DFT results

With GFN1-xTB (tight binding), we obtain for trigonal zirconium diselenide (ZrSe2) (P-3m1, #164) (-2% uniaxial strain along [1-100]) (remark: doubtful: it relaxed to a cell whose proportions differ from the given one's by over 8%) a theoretical band-gap energy of 0.02 eV. Experiment gives unstrained ZrSe2 (P-3m1) a band gap of 1.18 eV.

Calculations on monoclinic ordered W0.25Mo0.75S1.25Se0.75 (Cm, #8) (+0.8% biaxial strain in the (100) plane) with GFN1-xTB (tight binding) yield a theoretical band-gap energy of 1.42 eV.

With hybrid DFT (HSE06), we obtain for an isolated sheet of ordered Cd0.5Hg0.5Br2 (on the lattice of CdHgCl4) a theoretical band-gap energy of 3.27 eV.

Calculations on monoclinic C3Hf8N3 (C2/m, #12) (+1% biaxial strain in the (001) plane) with optB88-vdW yield a theoretical band-gap energy of 0.00 eV.

Calculations on trigonal ordered Ti0.5Zr0.5S2 (P3m1, #156) (-0.75% uniaxial strain along [11-20]) with hybrid DFT (HSE06) yield a theoretical band-gap energy of 0.98 eV.

Calculations on trigonal ordered SnS0.5Se1.5 (P-3m1, #164) (at 1 GPa) with MS2 (remark: doubtful: the k-points may have missed a band edge, or a crossing of bands) yield a theoretical band-gap energy of 0.97 eV.

Calculations on trigonal AsCd2Cl (P3m1, #156) (at 6 GPa) with DFT-LDA yield a theoretical band-gap energy of 0.00 eV.

Calculations on hexagonal molybdenum sulfide selenide (MoSeS) (P-6m2, #187) with HSE06@PBE yield a theoretical band-gap energy of 0.86 eV. When MoSeS (Janus 1H monolayer, P3m1) is measured, the optical gap is 1.75 eV (monolayer, 77 K, photoluminescence).

Calculations on orthorhombic ordered Ge0.25Si0.75O2 (Immm, #71) with DFT (r2SCAN) yield a theoretical band-gap energy of 4.85 eV.

With DFT (PBEsol), we obtain for monoclinic GePdPt3Si3 (Pm, #6) (-1% uniaxial strain along [010]) a theoretical band-gap energy of 0.00 eV.

With HSE06@PBE, we obtain for hawleyite (cadmium sulfide) (+2% uniaxial strain along [001]) a theoretical band-gap energy of 1.99 eV. In the lab, unstrained CdS (sphalerite, F-43m) shows a band gap of 2.42 eV (298 K).

Calculations on monoclinic Ge4PdPt3 (Pm, #6) (+1.5% biaxial strain in the (010) plane) with DFT (PBE) yield a theoretical band-gap energy of 0.00 eV.